KTlS3 (#36) | DFT-LDA | m_h* (harmonic average over directions): 1.129 mₑ
MgZn3Te4 (P-43m), +1.5% biaxial strain in the (110) plane | r2SCAN meta-GGA | calculated band-gap energy: 1.70 eV; vs measured: unstrained MgZn3Te4 (alloy, F-43m): band gap = 2.4 eV (UV-vis-NIR transmittance)
Mg2ZnBi2 (P3m1) | PET-MAD-S 1.6 (machine-learned potential) | C44: 14.74 GPa | Poisson's ratio from the Hill-averaged bulk and shear moduli: 0.313 | longitudinal wave velocity of the polycrystalline aggregate: 3.261 km s⁻¹ | transverse wave speed c_T in a polycrystalline solid: 1.703 km s⁻¹ | elastic Debye temperature θ_D: 190.2 K
ordered In0.2Ga0.8As (#119) | DFT (PBEsol) | Hill shear modulus: 38.48 GPa | polycrystalline Young's modulus (Hill): 96.62 GPa | C11: 124.1 GPa | C12: 24.52 GPa | C13: 48.24 GPa | C33: 102.6 GPa
Li2GeMoN4 (I-4) | HSE06 hybrid DFT | volume: 11.8 Å³/atom
InSe (#12), uniaxially strained by -3% along [001] | r2SCAN+D3(BJ) (remark: doubtful: it relaxed to a cell whose proportions differ from the given one's by over 8%) | lowest optical phonon frequency at Γ (imaginary shown as negative): 59.54 1/cm
ZrTi3C2 (Pm) | WC | density of states within about 0.2 eV of the Fermi energy: 0.607 states/eV per atom
ordered MgZn0.25Cd0.75Al (#215) | HSE06 hybrid DFT | calculated band-gap energy: 0.00 eV